According to MACE-MPA-0 (machine-learned potential), Na2LaO6I [R-3] (+2% biaxial strain in the (11-20) plane) has a volume per atom of 15 A^3/atom. At the DFT (LDA) level, GeSe [Pmmn, #59] (remark: doubtful) shows a volume per atom of 22 A^3/atom. In the lab, GeSe (Pnma) shows a volume of 22.57 Å³/atom (diffraction). According to DFT (r2SCAN), RbZnCdBO3Cl2 [R3, #146] has a volume per atom of 24 A^3/atom. According to DFT (r2SCAN), Zn3S2Te [I-4m2, #119] (ε_[001] = -1%, uniaxial) has a volume per atom of 22 A^3/atom. At the DFT (LDA) level, GaS [R-3m] (-0.5% uniaxial strain along [0001]) shows a volume per atom of 21 A^3/atom. In the lab, unstrained GaS (P63/mmc) shows a volume of 21.57 Å³/atom (diffraction). According to r²SCAN+D3(BJ), TeSe2 [R-3m, #166] has a volume per atom of 28 A^3/atom. According to DFT (r2SCAN), indium aluminum phosphide (InAl2P3) [I-4m2, #119] (-1% (001) biaxial strain) has a volume per atom of 22 A^3/atom. According to r²SCANh, rhombohedral YOF [R-3m, #166] has a volume per atom of 13 A^3/atom. Measurements on it find a volume of 13.10 Å³/atom (diffraction).